## monoclinic C38H22 (space group P21/c)
HSE06+D3(BJ) results
remark: doubtful: the cell isn't fully relaxed
mean atomic volume: 10.3 Å3/atom
experiment: volume = 10.64 Å³/atom (173 K, diffraction)

## Zr2TlN MAX phase
DFT (PBEsol) results
mean atomic volume: 17.2 Å3/atom

## tetragonal Mo10B4AsP (space group I422), -2% uniaxial deformation along [100]
DFT (r2SCAN) results
mean atomic volume: 12.5 Å3/atom

## cubic Cd3PbTe4 (space group P-43m)
MACE-MPA-0 (machine-learned potential) results
mean atomic volume: 40.4 Å3/atom